DFT results

rigid-ion Morse (force field) run on Ba2CaO12SrTi4 (I4/mmm) finished: volume = 12.3 Å³/atom
HSE06@PBE run on BiSbSe2Te (R3m), two-dimensional crystal, 3-layer slab finished: ionization potential = 5.60 eV
RPBE run on wurtzite AlN (P63mc), (10-10) surface, 5.4 Å film finished: ionization potential = 5.54 eV [measured: AlN (P63mc): ionisation energy 9.5 eV (air-exposed epitaxial film, unchanged after sputter and anneal, synchrotron ARUPS)]
DFT (PBEsol) run on In3GaO6 (R3) finished: volume = 11.9 Å³/atom
DFT-LDA run on RbKRe4As4 (C2/m), (010) surface, 7.9 Å film finished: surface energy = 1.52 J/m2
DFT (PBEsol) run on pyrochlore Lu2O7Zr2 finished: density = 7.726 g/cm³, mean distance to the nearest neighbour = 2.116 Å, lattice constant a = 10.35 Å
DFT (PBEsol) run on La3ThZn2 (Fmm2) finished: longitudinal speed of sound in a polycrystal = 3.092 km/s, transverse speed of sound in a polycrystal = 1.568 km/s, elastic Debye temperature = 175.4 K
PBE+D3(BJ) run on GeS2Se2Sn (P2/m) finished: shear modulus (Hill average) = 23.03 GPa, Young's modulus (Hill average) = 57.64 GPa, Poisson's ratio (Hill average) = 0.252
HSE06+D3(BJ) run on laffittite (AgAsHgS3), neutral Va_Hg center, supercell of 36 atoms finished: theoretical widest gap near the Fermi level = 2.045 eV, theoretical gap between filled and empty levels = 0.144 eV [measured: undoped AgAsHgS3 (Cc): band gap 1.9 eV (powder)]
HSE06 hybrid DFT run on HgMgSeTe (R3m), (11-20)-oriented surface, film thickness 11.1 Å finished: theoretical smallest direct gap = 1.725 eV
DFT (PBEsol) run on ordered K0.75Na0.25H (Pm-3m) finished: volume = 20.2 Å³/atom
PET-MAD-S 1.6+D3(BJ) (machine-learned potential) run on Hf3S16Sn4Zr (P2/m) finished: volume = 23.0 Å³/atom